Simulation summary

PET-OMAD-S (machine-learned potential) predicts that neutral V(Cu) in Pt2CuAl (space group P4/mmm, #123) (pure-element reservoirs, 32-atom supercell) has a formation energy E_f of 1.22 eV. DFT (PBE) predicts that F substituting for O (next to 5 Mg and 1 Zn) in Mg5ZnO6 (space group C2/m) (1 in 12) has a ΔE_sub of 1.74 eV. DFT (PBEsol) predicts that LaYCu2Sb4 (space group P4mm, #99) has a lattice parameter a of 4.296 Å and a c-axis length of 9.951 Å. MACE-MPA-0 (machine-learned potential) predicts that zinc-blende cadmium oxide has a volume per atom of 17.1 Å^3/atom. Experiment gives CdO (Fm-3m) a volume of 12.94 Å³/atom (diffraction). DFT (PBEsol) gives the Cu3Au-type Pt3Zn(111) surface (8.9 Å slab) a specific surface energy of 1.74 J/m². optB88-vdW gives a sheet of WMoS2Se2 (space group Cm, #8) (2-layer-thick film) an electron affinity χ of 4.19 eV. MACE-MPA-0 (machine-learned potential) gives the (0001) surface of Mn3Pt (space group P63/mmc) (4.0 Å film) a specific surface energy of 1.56 J/m². SevenNet-l3i5+D3(BJ) (machine-learned potential) predicts that RbAlHf2S5O (space group Amm2, #38) has a Debye temperature from elastic constants of 312.8 K. DFT (PBEsol) predicts that the LaCu2(10-11) surface (space group P6/mmm, #191) (13.2 Å slab) has a computed bandgap energy of 0.00 eV. WC predicts that a (110) film of CoSi2 (cobalt disilicide) (thickness ≈ 11 Å, Pt substituted for the outermost Si) has a mean density of states in a window of roughly ±0.2 eV centred on EF of 0.636 states/eV per atom. DFT (PBE) gives neutral H(i) in cubic strontium titanate (space group Pm-3m, #221) (cell size N_atoms = 40) a largest host-atom relaxation distance of 0.180 Å. DFT (PBE) predicts that a (11-20) film of HgIn (about 7 Å thick) has a mean density of states in a window of roughly ±0.2 eV centred on EF of 0.440 states/eV per atom.